DFT-PBE run on In2 P1 Sb1 (P-4m2) (remark: without LO-TO splitting) finished: highest optical phonon frequency at Γ = 262 cm^-1
DFT (LDA) run on B1 N1 (P-6m2), (0001) biaxial strain, ε = -0.8% (remark: without LO-TO splitting) finished: highest optical phonon frequency at Γ = 1442 cm^-1 [observed: unstrained B1 N1 (hexagonal, AA' stacking, P63/mmc): highest zone-centre phonon = 1367 cm⁻¹ (infrared spectroscopy)]
DFT-PBEsol run on S2 Zr1 (Pca21), +0.75% strain applied along the [100] axis (remark: without LO-TO splitting) finished: highest optical phonon frequency at Γ = 374 cm^-1 [observed: unstrained S2 Zr1 (1T trigonal, P-3m1): highest zone-centre phonon = 334 cm⁻¹ (300 K, micro-Raman spectroscopy)]
PET-OMat-S (machine-learned potential) run on C2 Ge1 Pb3 (Imm2) (remark: without LO-TO splitting) finished: highest optical phonon frequency at Γ = 447 cm^-1
DFT-PBEsol run on Al5 As2 P2 Sb1 (Imm2) (remark: without LO-TO splitting) finished: highest optical phonon frequency at Γ = 424 cm^-1
SevenNet-0 (machine-learned potential) run on Cs2 N1 O6 P1 (Pm) (remark: without LO-TO splitting) finished: highest optical phonon frequency at Γ = 1321 cm^-1
DFT-r2SCAN run on Al2 In1 Sb3 (P3m1), pressurized to 4.5 GPa (remark: without LO-TO splitting) finished: highest optical phonon frequency at Γ = 350 cm^-1
DFT-PBE run on Cd1 Li1 O4 P1 (I-4), (110) biaxial strain, ε = -0.8% (remark: without LO-TO splitting) finished: highest optical phonon frequency at Γ = 970 cm^-1
PET-OMAD-S (machine-learned potential) run on Se8 Sn3 Zr1 (R-3m) (remark: without LO-TO splitting) finished: highest optical phonon frequency at Γ = 233 cm^-1
DFT-PBEsol run on K2LaScTe4 (C2/m) (remark: without LO-TO splitting) finished: highest optical phonon frequency at Γ = 204 cm^-1
DFT-PBEsol run on Ge1 O8 Si1 Sn2 (Cmm2) (remark: without LO-TO splitting) finished: highest optical phonon frequency at Γ = 811 cm^-1
DFT-r2SCAN run on RbNiCl3 (P63/mmc), -2.25% biaxial strain in the (0001) plane (remark: without LO-TO splitting) finished: highest optical phonon frequency at Γ = 297 cm^-1
PET-MAD-S 1.6 (machine-learned potential) run on epsilon-FeSi (P213), -1% biaxial strain in the (111) plane (remark: without LO-TO splitting) finished: highest optical phonon frequency at Γ = 481 cm^-1 [observed: unstrained FeSi (cubic B20, P213): highest zone-centre phonon = 436 cm⁻¹ (Raman scattering)]
DFT-PBE run on Bi1 Ga1 In2 O6 (R3) (remark: without LO-TO splitting) finished: highest optical phonon frequency at Γ = 559 cm^-1
GFN1-xTB (tight binding) run on Ge3 Si2 Sn1 (Imm2), -2% strain applied along the [010] axis (remark: without LO-TO splitting) finished: highest optical phonon frequency at Γ = 361 cm^-1
revPBE run on Al2 Cu1 (P-3m1), +0.5% strain applied along the [1-100] axis (remark: without LO-TO splitting) finished: highest optical phonon frequency at Γ = 343 cm^-1
DFT-PBEsol run on anatase HfO2 (remark: without LO-TO splitting) finished: highest optical phonon frequency at Γ = 656 cm^-1 [observed: HfO2 (monoclinic, P21/c): highest zone-centre phonon = 774 cm⁻¹ (highest Raman-active mode, Raman spectroscopy)]
PBE+D3(BJ) run on Al4 S1 Se3 (P3m1), (0001) biaxial strain, ε = +0.8% (remark: without LO-TO splitting) finished: highest optical phonon frequency at Γ = 467 cm^-1
MACE-MPA-0 (machine-learned potential) run on Ag1 As2 La1 Zn1 (P3m1), +1.8% shear deformation between [1-100] and [0001] (remark: without LO-TO splitting) finished: highest optical phonon frequency at Γ = 177 cm^-1
optB88-vdW run on CsCl-type RuSi (Pm-3m), (001) biaxial strain, ε = +1% (remark: without LO-TO splitting) finished: highest optical phonon frequency at Γ = 182 cm^-1
GFN1-xTB (tight binding) run on As1 B4 P2 Sb1 (Cm) (remark: without LO-TO splitting) finished: highest optical phonon frequency at Γ = 764 cm^-1
GFN1-xTB (tight binding) run on Nb2 S3 Se1 (P3m1) (remark: without LO-TO splitting) finished: highest optical phonon frequency at Γ = 342 cm^-1
PET-OMAD-S (machine-learned potential) run on wurtzite GaAs (P63mc) (remark: without LO-TO splitting) finished: highest optical phonon frequency at Γ = 254 cm^-1 [observed: GaAs (P63mc): highest zone-centre phonon = 267 cm⁻¹ (nanostructure, Raman scattering at room temperature)]
DFT-PBE run on Hf1 S4 Zr1, 2D sheet (remark: without LO-TO splitting) finished: highest optical phonon frequency at Γ = 325 cm^-1